Simulation summary

[r2SCAN-L] hexagonal BaCaGe2Hg2 in P-6m2, #187, 2:2 superlattice (remark: doubtful): density of states within about 0.4 eV of the Fermi energy = 0.218 states/eV per atom
[r2SCAN+SOC] orthorhombic AgCuPd3Sb in Pmmm, #47, 1:1 superlattice: density of states within about 0.4 eV of the Fermi energy = 0.380 states/eV per atom
[rMS-RPBEl] B19 AuTi: density of states within about 0.4 eV of the Fermi energy = 0.789 states/eV per atom, spin polarization near E_F = 24.02 %, highest spin moment of any atom = 0.817 μ_B; vs experimental value: ordered moment = 0.15 μB (orthorhombic Pmma, for Ti, neutron diffraction)
[MS2] MoIrCo2 in Ama2: density of states within about 0.4 eV of the Fermi energy = 0.599 states/eV per atom, spin polarization near E_F = 12.70 %, highest spin moment of any atom = 1.193 μ_B
[r²SCAN] tetragonal Ge2Ni2Y in P4/nmm, #129: density of states within about 0.4 eV of the Fermi energy = 0.519 states/eV per atom
[BEEF-vdW] cubic Fe2GaGe in Fm-3m, #225: density of states within about 0.4 eV of the Fermi energy = 1.007 states/eV per atom, highest spin moment of any atom = 0.038 μ_B
[HISS] orthorhombic AlGaSn4Y4 in Pmmn, #59, 2:2 superlattice: density of states within about 0.4 eV of the Fermi energy = 0.369 states/eV per atom
[GGA-PBEsol] NaPoSeS in I-4m2, 1 + 1 superlattice (remark: doubtful): density of states within about 0.4 eV of the Fermi energy = 0.264 states/eV per atom